DFT results

compound  symmetry  system  expt.  method  result
NaCl  R3m, #160  +3% equibiaxial strain in (11-20)  unstrained NaCl (Fm-3m): exciton binding energy 0.8 eV (single crystal, n=1 Frenkel exciton), refractive index 1.54 (approximate)  HSE06+BSE  ground-state direct-exciton binding energy 1.401 eV; photon energy of the first optically allowed exciton resonance 4.764 eV; RI at 589 nm (incl. excitons) 1.615
Zr6RuO  P-1, #2  -  -  DFT (PBEsol)  cell volume per atom 18.5 Å3/atom
Fe7GaN2  P4/mmm, #123  -  -  SCAN  total magnetic moment per atom 1.73 μ_B/atom
CaRuO4  I41/amd, #141  -2% equibiaxial strain in (001)  -  DFT (PBEsol)  total magnetic moment per atom 0.00 μ_B/atom
Fe4PtNi3  C2/m, #12  -  -  DFT (PBEsol)  cell volume per atom 11.5 Å3/atom
CuSb  P21/m, #11  external pressure of 4 GPa  -  r2SCAN meta-GGA  electronic density of states near the Fermi level (within about 0.2 eV) 0.379 states/eV per atom; average band velocity magnitude at EF 10.19 10⁵ m/s
Ru2NiAl3  P4/mmm  -  -  r2SCAN meta-GGA  reflectance (589 nm) 43.25 %; RI at 589 nm 2.248; optical extinction coefficient at a wavelength of 589 nm 2.301; RI at 193 nm 2.261; optical extinction coefficient at a wavelength of 193 nm 1.547
PbHgTe2  C2/m, #12  -2.4% equibiaxial strain in (010)  -  r2SCAN meta-GGA  cell volume per atom 31.4 Å3/atom
AlMo5  Cmmm, #65  -  -  HISS  calculated bandgap 0.00 eV
FeRh2Ga3  P4/mmm, #123  cell parameters taken from FeRh2Al3  -  HSE06 hybrid DFT  calculated bandgap 0.00 eV
CsRbCu6Se4  Cm, #8  -  -  HSE06 hybrid DFT  calculated bandgap 1.10 eV
demicheleite-(I) (BiSI)  Pnma, #62  -  volume 29.62 Å³/atom (diffraction)  rev-vdW-DF2  cell volume per atom 30.7 Å3/atom